Calculations on rutile SnO2 (P42/mnm) with HSEsol yield a volume of 11.8 Å³/atom. When SnO2 (P42/mnm) is measured, the volume is 11.92 Å³/atom (diffraction). Calculations on hexagonal SZn(10-10) surface with r2SCAN meta-GGA yield a surface energy of 0.50 J/m2. With the study of a defect (r²SCAN+rVV10, against HSE06's band edges), we obtain for manganese replacing tantalum (Mn_Ta) in As3Ba3OTa (Pnma) a defect's formation energy in mid-gap, under the growth that favours it of 1.80 eV and a defect's formation energy in mid-gap on its cheapest site, under the growth that favours it of 1.80 eV. With G0W0@r²SCAN (with r²SCAN's spin-orbit coupling added), we obtain for Ge2K2O7Pb2 (P-3) a calculated least direct gap by G0W0 with spin-orbit coupling of 5.23 eV and a calculated excess of the least direct gap over the band gap by G0W0 with spin-orbit coupling of 0.23 eV. Calculations on Ge3Pt2(410) surface (Pnma) with RPBE yield an adsorption energy of whole O2 in RPBE of -1.17 eV. With the study of doping limits (r²SCAN+rVV10, against HSE06's band edges), we obtain for Cu4GeP8 (I41/a) a n-type doping limit below the conduction-band bottom of 0.54 eV, a p-type doping limit above the valence-band top of 0.22 eV and a lower doping limit of 0.22 eV. With RPBE, we obtain for BPd2(110) surface (Pnnm) an adsorption energy of H by RPBE of -0.14 eV. With r2SCAN meta-GGA, we obtain for SrZnAsF (P4/nmm) a volume of 19.1 Å³/atom. With r2SCAN meta-GGA, we obtain for NaZnGe (P-6m2) a formation energy of -0.15 eV/atom. Calculations on Al3LaNi2 (P6/mmm) with r2SCAN meta-GGA yield a bulk modulus of 111 GPa. With r2SCAN meta-GGA, we obtain for SbTi6Zn (P-6m2) (non-spin-polarized) a formation energy of -0.26 eV/atom. Calculations on Rb3AlO3 (C2/m) with r2SCAN meta-GGA yield a calculated band gap of 3.42 eV. Calculations on a dilute Nb impurity in ordered Hf0.25Zr0.75N (R-3m) with r2SCAN meta-GGA yield a heat of solution of Nb of -1.35 eV, a heat of solution of Nb at saturation of 0.12 eV and a change of volume by one atom of Nb of -1.5 Å³. With Boltzmann equation in PET-OMAD, on a structure that the potential relaxed and DFT didn't, we obtain for CaIr2P2 (P3221) (temperature: 300) a mean lattice thermal conductivity at 300 K by the Boltzmann equation in a learned potential of 1.58 W/(m K), a lattice thermal conductivity in its best direction at 300 K by the Boltzmann equation in a learned potential of 2.57 W/(m K), a lattice thermal conductivity in its worst direction at 300 K by the Boltzmann equation in a learned potential of 1.09 W/(m K), a ratio of the best direction's lattice thermal conductivity to the worst's at 300 K by the Boltzmann equation in a learned potential of 2.36, a mean lattice thermal conductivity with one isotope of each element at 300 K by the Boltzmann equation in a learned potential of 1.60 W/(m K) and a mean width of the phonons, as a share of their frequency, at 300 K by the Boltzmann equation in a learned potential of 1.66 %. Calculations on AsInTe3 (P21/m) with rev-vdW-DF2 yield a density of 6.34 g/cm³, an energy above competing phases of 14 meV/atom and a states at Fermi level of 0.12 per eV per atom. Calculations on Co2ErIn (Pmma) with r2SCAN meta-GGA yield a density of 9.37 g/cm³, an energy above competing phases of -2 meV/atom and a states at Fermi level of 0.52 per eV per atom. With a hydrogen-like model (on r²SCAN+rVV10's band mass), we obtain for Ga on Sn's site in MgZnSn2As4 (I-4) (remark: a hydrogen-like estimate) a defect's acceptor level, above the valence-band top of 0.02 eV and a defect's deepest level, from the nearer band edge of 0.02 eV. Calculations on GeK2Te4Zn (I-42m) with HSE06 hybrid DFT yield a calculated band gap of 1.01 eV. With GGA-PBEsol, we obtain for PtSbTi6(211) surface (Pm-3) a surface energy of 2.08 J/m2. Calculations on helium at an interstitial site (He_i) in AlN2Zr4 (Cmcm) with r2SCAN meta-GGA yield a binding energy of one added He atom of -3.01 eV, a volume that one added He atom takes up of 5.4 Å³ and a change of the cell's net moment with one He atom added of 0.00 μB. Calculations on GeSTm2 (I41/amd) with r2SCAN meta-GGA (remark: 4f moments left out) yield a net magnetic moment of 0.00 μB/atom. Calculations on CaS4Y2 (Pnma) with HSE06 hybrid DFT yield a calculated least direct gap of 2.72 eV, a calculated band gap with spin-orbit coupling of 2.72 eV, a density of 3.47 g/cm³ and an energy above competing phases of 25 meV/atom. In the lab, it shows a density of 3.48 g/cm³ (Yb3S4 type, low-temperature modification, X-ray). Calculations on α-O7Si2Y2 with G0W0@r²SCAN (with r²SCAN's spin-orbit coupling added) yield a calculated least direct gap by G0W0 with spin-orbit coupling of 7.78 eV and a calculated excess of the least direct gap over the band gap by G0W0 with spin-orbit coupling of 0.16 eV. Calculations on CuGaY (Pnma) with r2SCAN meta-GGA yield a net magnetic moment of 0.00 μB/atom. Calculations on AgCu9 (Pmmm) with r2SCAN meta-GGA yield a net magnetic moment of 0.00 μB/atom. With optB86b-vdW, we obtain for AsGa8P7Se32 (I222) a formation energy of -0.22 eV/atom. Calculations on Zr3O (R32) with DFT-LDA yield a formation energy of -1.60 eV/atom. With r²SCAN+rVV10, we obtain for ThTe (Pm-3m) a calculated band gap of 0.00 eV. With r²SCAN with independent particles and HSE06's gap, we obtain for Mg2ZnS3 (Cmc21) (gap: HSE06, wavelength: 589, thickness: 500) a spread of the onset of absorption between polarisations of 0.07 eV, an absorption coefficient at 589 nm of 0.00 per μm, a limiting solar efficiency of a film 500 nm thick of 0.0 %, an electronic permittivity by independent particles of 4.26 and a Abbe number of 23.1. With r2SCAN meta-GGA, we obtain for S2SbSc4(023) surface (Cmcm) a surface energy of 1.03 J/m2. With GGA-PBEsol, we obtain for Zr2CuSb3 (P-4m2) a bulk modulus of 104 GPa. With r²SCAN+rVV10, we obtain for La2Rh2In (P4/mbm) a net magnetic moment of 0.00 μB/atom.